According to MACE-MPA-0+D3(BJ) (machine-learned potential), Sr2CuO2Br [No. 166] has a mean atomic volume of 22 Å3/atom. When Sr2CuO2Br (R-3m) is measured, the volume is 22.21 Å³/atom (diffraction). At the DFT-PBE level, VW [No. 123] (3 + 3 superlattice) shows a theoretical density of 13.13 g/cm3, an average nearest-neighbour interatomic distance of 2.668 Å, a unit-cell edge length a of 3.112 Å, a cell length c of 9.194 Å, an average nearest-neighbor distance around V (CN = 8) of 2.653 Å and an average nearest-neighbor distance around W (CN = 8) of 2.711 Å. At the DFT-PBEsol level, ordered Al0.5Ga0.5N [No. 115] (2 + 2 superlattice) shows an electron effective mass of 0.23 m_0. According to revPBE+D3, a sheet of PbI2 (two layers, parallel, I over I) has a theoretical energy band gap of 2.6 eV. At the BLYP+D3 level, a sheet of Al2SeS (two layers, parallel, Se over S) (remark: doubtful) shows a valence band maximum below the vacuum level of 5.5 eV. At the DFT-r2SCAN level, CoPdBiAs [No. 25] shows a heat of formation of 0.0 eV per atom. According to DFT (LDA), a two-dimensional structure of TaS2 (two layers, turned 180°, S over Ta) has a density of states N(E) averaged over approximately EF ± 0.2 eV of 0.739 states/eV per atom and a binding energy per unit area between the two layers of 0.329 J/m². At the DFT-PBE level, HfMoCN [P-3m1] (4 + 4 superlattice) shows a heat of formation of -0.4 eV per atom. At the rev-vdW-DF2 level, a sheet of PtTe shows a theoretical energy band gap of 0.0 eV. At the vdW-DF-cx level, In2AlBN4 [No. 156] (1 + 1 superlattice) shows a mean atomic volume of 12 Å3/atom. According to DFT-r2SCAN, K2PtC2 [P-3m1] has a heat of formation of -0.2 eV per atom. According to HSE06@PBE, a two-dimensional structure of MoSe2 (two layers, parallel, Se over Se) has a theoretical Eg^dir of 2.143 eV.